Computed values

Ba2FeNbO6 (barium iron niobate) (space group No. 123) / GGA-PBEsol / volume per atom: 13.2 Å³ per atom
CsCl-type rhodium aluminide, P = 3 GPa / rSCAN / volume per atom: 13.1 Å³ per atom
α-PbO2-type tin dioxide / r²SCAN / volume per atom: 11.9 Å³ per atom; vs experiment: SnO2 (P42/mnm): volume 11.92 Å³/atom (diffraction)
AuInAl (space group No. 216) / SevenNet-l3i5 (machine-learned potential) / volume per atom: 21.8 Å³ per atom
zinc-blende ZnS (space group No. 216), -1.5% (001) biaxial strain / BLYP / volume per atom: 21.0 Å³ per atom; vs experiment: unstrained ZnS (F-43m): volume 20.51 Å³/atom (diffraction)
Ti3SnO4 (space group No. 44) / GGA-PBEsol / volume per atom: 11.3 Å³ per atom
VW (space group No. 141), -3% (001) biaxial strain / PET-MAD-S 1.6 (machine-learned potential) / volume per atom: 14.3 Å³ per atom
ZrP (zirconium monophosphide) (space group No. 225), P = 2.5 GPa / r²SCAN / volume per atom: 18.2 Å³ per atom; vs experiment: ZrP (Fm-3m) at ambient pressure: volume 18.30 Å³/atom (diffraction)
body-centered cubic gallium (space group No. 229) / r²SCAN / volume per atom: 18.1 Å³ per atom; vs experiment: Ga (Cmcm): volume 18.68 Å³/atom (257 K, diffraction)
w-boron nitride / GGA-PBE / volume per atom: 6.0 Å³ per atom; vs experiment: BN (F-43m): volume 5.91 Å³/atom (diffraction)
1T-tantalum diselenide (space group No. 164), -3% (0001) biaxial strain / r²SCAN+rVV10 / volume per atom: 21.3 Å³ per atom; vs experiment: unstrained TaSe2 (P63/mmc): volume 21.58 Å³/atom (diffraction)
Pb3Zr2S7 (space group No. 139) / PET-OMat-S (machine-learned potential) / volume per atom: 25.6 Å³ per atom